First-principles data

hexagonal SbAgSn2In2 (#187); GGA-PBE; volume per atom: 26.0 Å^3/atom
cubic KFe2S6 (#227), at 8 GPa; MACE-MPA-0 (machine-learned potential) (remark: not the ground state); volume per atom: 18.1 Å^3/atom
trigonal Si7C (#156), +0.8% uniaxial strain along [11-20]; Tersoff (force field); volume per atom: 17.5 Å^3/atom
cubic YF3 (#221); AM05; volume per atom: 20.6 Å^3/atom [measured: YF3 (Pnma): volume = 11.96 Å³/atom (diffraction)]
hexagonal diamond Si (P63/mmc), +1% uniaxial strain along [1-100]; modified Tersoff (force field); volume per atom: 20.2 Å^3/atom [measured: unstrained Si (Fd-3m): volume = 20.02 Å³/atom (300 K, diffraction)]
cubic GaBi (#221); GGA-PBE; volume per atom: 26.0 Å^3/atom
rhombohedral Cd5ZnS6 (#146); GGA-PBEsol; volume per atom: 23.8 Å^3/atom
NiAl (C2/m), +1% biaxial strain in the (010) plane; EAM (force field); volume per atom: 12.4 Å^3/atom [measured: unstrained NiAl (Pm-3m): volume = 11.96 Å³/atom (diffraction)]
orthorhombic NaTaO3 (Pnma); GGA-PBEsol; volume per atom: 11.8 Å^3/atom [measured: volume = 12.54 Å³/atom (diffraction)]
La2CuTiS6 (Fm-3m); MACE-MPA-0 (machine-learned potential); volume per atom: 20.9 Å^3/atom
cubic CeLaOs4 (#216); GGA-PBEsol; volume per atom: 18.3 Å^3/atom
alpha-NaFeO2-type NaInO2 (R-3m); DFT-LDA; volume per atom: 12.0 Å^3/atom
trigonal MgCdHgSe3 (#156), -1.6% biaxial strain in the (11-20) plane; GGA-PBEsol; volume per atom: 27.3 Å^3/atom
tetragonal Sr3CuFe2O6 (#123), +2.25% uniaxial strain along [100]; MACE-MPA-0 (machine-learned potential); volume per atom: 14.4 Å^3/atom
monoclinic HfVO4 (#14); SevenNet-l3i5 (machine-learned potential); volume per atom: 11.5 Å^3/atom
BaCuTeF (P4/nmm); PBE+D3(BJ); volume per atom: 22.6 Å^3/atom